Within r²SCAN, monoclinic NaN₃ is found to have a mean atomic volume of 14 Å³/atom.
tetragonal RhPb₂ (No. 140) (on the lattice of RhSn2) was studied in HSE (remark: without LO-TO splitting), where its highest Γ-point phonon frequency equals 237 1/cm.
tetragonal ordered CdS₀.₅Se₀.₅ (No. 115) was studied in HSE, where its calculated lowest direct bandgap equals 1.749 eV.
Within HSE06+D3(BJ), trigonal Zr₃SSe₅ (No. 156) is found to have a calculated lowest direct bandgap of 1.666 eV.
Within PET-OMAD-S+D3(BJ) (machine-learned potential), ZrO2 (P42/nmc) (+4.5% shear strain between [100] and [001]) is found to have a lattice thermal conductivity (κ_xx + κ_yy + κ_zz)/3 at room temperature of 6.569 W/mK, an in-plane (⊥ c) lattice thermal conductivity at room temperature of 7.213 W/mK, a lattice thermal conductivity parallel to c (300 K) of 5.282 W/mK and an isotropic average of the lattice thermal conductivity tensor at room temperature in the absence of isotopic disorder of 6.602 W/mK. As measured, unstrained ZrO2 (P42/nmc) has a thermal conductivity of 2.3 W/(m K) (TZP ceramic). As measured, unstrained ZrO2 (tetragonal, P42/nmc) has a thermal conductivity of 3 W/(m K) (ceramic, yttria-stabilised (Y-TZP)).
H3SBr (R3m) was studied in PBEsol+D3(BJ) (remark: doubtful: it relaxed to a cell whose proportions differ from the given one's by over 8%), where its mean atomic volume equals 14 Å³/atom.
Within GGA-PBEsol, monoclinic Ti₃N₄ (No. 12) (remark: doubtful: the gap is so narrow that the bands may be inverted) is found to have a CBM effective mass of 0.49 m₀.
Within r²SCAN, hexagonal TaAlB₄ (No. 191) is found to have a DOS near E_F (about ±0.2 eV) of 0.120 states/eV per atom.
orthorhombic Rh₂CdIn₃ (No. 69) was studied in GGA-PBEsol, where its formation enthalpy equals -0.3 eV per atom.
trigonal Zn₂Si (No. 164) (on the lattice of Zn2Ga) was studied in r2SCAN-L, where its DOS near E_F (about ±0.2 eV) equals 0.324 states/eV per atom and its mean magnitude of the group velocity on the Fermi surface equals 11.21 10⁵ m/s.
orthorhombic IrAsTe (No. 31) (-2% biaxial strain in the (100) plane) was studied in r²SCAN, where its elastic strain energy equals 15.50 meV atom⁻¹ and its mean biaxial stress (tension positive) equals -6.199 GPa.
rhombohedral ordered In₀.₅Ga₀.₅S (No. 160) (-3% biaxial strain in the (0001) plane) was studied in r2SCAN+D3(BJ), where its calculated lowest direct bandgap equals 2.187 eV.
trigonal Hf₂TiS₆ (No. 164) was studied in HSE06+D3 (remark: without LO-TO splitting), where its highest Γ-point phonon frequency equals 375 1/cm.
Within SevenNet-l3i5 (machine-learned potential), tetragonal TaPt (No. 123) is found to have a mean atomic volume of 17 Å³/atom.
D022 TaAl₃ (+2% biaxial strain in the (001) plane) was studied in BEEF-vdW, where its min. optical phonon freq. at Γ (imag. as negative) equals 154.0 1/cm.
Within r²SCAN, hexagonal Mo₂CP (No. 194) is found to have a density ρ of 7.688 g/cc, a nearest-neighbor distance averaged over all atoms of 2.249 Å, a unit cell dimension a of 3.213 Å, a cell length c of 11.35 Å and an average distance from the Mo site to its 3 nearest neighbors of 2.147 Å.
tetragonal Zn₂PBr (No. 122) (-1% uniaxial strain along [001]) was studied in r²SCAN, where its static dielectric constant κ equals 13.
Within r²SCAN, LaCaSi4 (I-4m2) (on the lattice of SrCaSi4) is found to have an electrical resistivity at 300 K of 34 micro-ohm cm.
Ru2O3 (C2/c) was studied in GGA-PBEsol, where its density ρ equals 8.100 g/cc, its nearest-neighbor distance averaged over all atoms equals 1.996 Å, its unit cell dimension a equals 9.001 Å, its b equals 4.827 Å, its cell length c equals 5.641 Å and its lattice angle β of the conventional cell equals 123.2 degrees.
Within r²SCAN, trigonal HfTi₅C₃ (No. 157) is found to have a formation enthalpy of -0.7 eV per atom.
hexagonal Ta₃NbV₂N₆ (No. 174) was studied in PBEsol+DMFT, where its largest lasting magnetic moment of any d shell in the paramagnetic regime equals 0.161 μ_B, its highest instantaneous on-site magnetic moment of the d electrons equals 1.705 μ_B and its quasiparticle mass enhancement factor m*/m_b equals 1.206.
Within vdW-DF-C09, tetragonal TiIr₅P (No. 123) is found to have a mean atomic volume of 14 Å³/atom.
orthorhombic CuGeO3 (Pmma) was studied in r2SCAN+rVV10 (remark: not the ground state; without LO-TO splitting), where its highest Γ-point phonon frequency equals 862 1/cm. When it is measured, the highest zone-centre phonon is 880 cm⁻¹ (orthorhombic, powder, 300 K, FT-Raman spectroscopy).
monoclinic MgCd₃SeTe₃ (No. 8) was studied in GGA-PBEsol (remark: doubtful), where its static dielectric constant κ equals 11.